{"formula": "ordoñezite (ZnSb2O6)", "expt.": "band gap = 3.38 eV (tri-rutile, single crystal, optical absorption)", "xc": "r2SCAN+SOC", "Eg (r2SCAN+SOC) [eV]": 1.66}
{"formula": "La2GeSe", "sg": "Pmmn, no. 59", "xc": "r2SCAN+rVV10", "absorption cross section per unit volume of a small sphere in water from 400 to 700 nm [μm²/μm³]": 15, "absorption cross section per unit volume of a small sphere in water from 700 to 1350 nm [μm²/μm³]": 7.2}